First-principles data

Calculations on HfAuAg (I4mm, no. 107) with LAK yield a V/N of 19.3 Å^3/atom.

With r2SCAN+D3(BJ), we obtain for SbB3N4 (P-4m2, no. 115) a V/N of 8.1 Å^3/atom.

With PET-OMat-S (machine-learned potential), we obtain for NaAsSe3 (C2/m, no. 12) (remark: doubtful: it relaxed to a cell whose proportions differ from the given one's by over 8%) a V/N of 29.3 Å^3/atom.

Calculations on La4Zn3Ga (R-3m, no. 166) with GGA-PBEsol yield a V/N of 25.2 Å^3/atom.

With GGA-PBEsol, we obtain for Sc2AuCuGe2 (P3m1) a V/N of 17.1 Å^3/atom.

Calculations on MgTe (F-43m) (+1.6% biaxial strain in the (001) plane) with MACE-MPA-0+D3(BJ) (machine-learned potential) yield a V/N of 33.0 Å^3/atom. Experiment gives unstrained MgTe (P63mc) a volume of 33.00 Å³/atom (diffraction).

With SOGGA, we obtain for Rh10ZnCd (I4/mmm, no. 139) a V/N of 13.8 Å^3/atom.

With HISS+SOC, we obtain for NbAu2 (P6/mmm, no. 191) a V/N of 16.8 Å^3/atom. As measured, it has a volume of 16.69 Å³/atom (diffraction).